LaTi2Al20 (Fd-3m): theory against experiment

Volume
- calculated, revPBE+D3: 16.41 Å³/atom
- calculated, PBE+D3: 16.76 Å³/atom
- calculated, DFT-HSE06: 17.22 Å³/atom
- calculated, PBE0: 17.15 Å³/atom
- calculated, DFT-PBEsol: 17.06 Å³/atom
- calculated, r2SCAN+D4: 16.92 Å³/atom
- calculated, HSEsol: 16.94 Å³/atom
- calculated, DFT-PBE: 17.46 Å³/atom
- calculated, DFT (LDA): 16.64 Å³/atom
- calculated, DFT-r2SCAN: 17.1 Å³/atom
- calculated, optB86b-vdW: 17.32 Å³/atom
- calculated, rev-vdW-DF2: 17.34 Å³/atom
- calculated, SCAN: 17.06 Å³/atom
- calculated, rVV10: 17.43 Å³/atom
- experiment: 17.52 Å³/atom (298 K, diffraction)

Lattice constant a
- calculated, r2SCAN0: 14.62 Å
- calculated, revTPSS: 14.64 Å
- calculated, vdW-DF2: 14.95 Å
- calculated, DFT-r2SCAN: 14.64 Å
- calculated, rVV10: 14.75 Å
- calculated, BEEF-vdW: 14.72 Å
- calculated, SCAN: 14.64 Å
- calculated, DFT-PBEsol: 14.64 Å
- calculated, vdW-DF3-opt2: 14.71 Å
- calculated, DFT (LDA): 14.52 Å
- calculated, AM05: 14.62 Å
- calculated, HSEsol: 14.61 Å
- calculated, DFT-HSE06: 14.69 Å
- calculated, PBE0: 14.67 Å
- experiment: 14.771 Å (298 K, diffraction)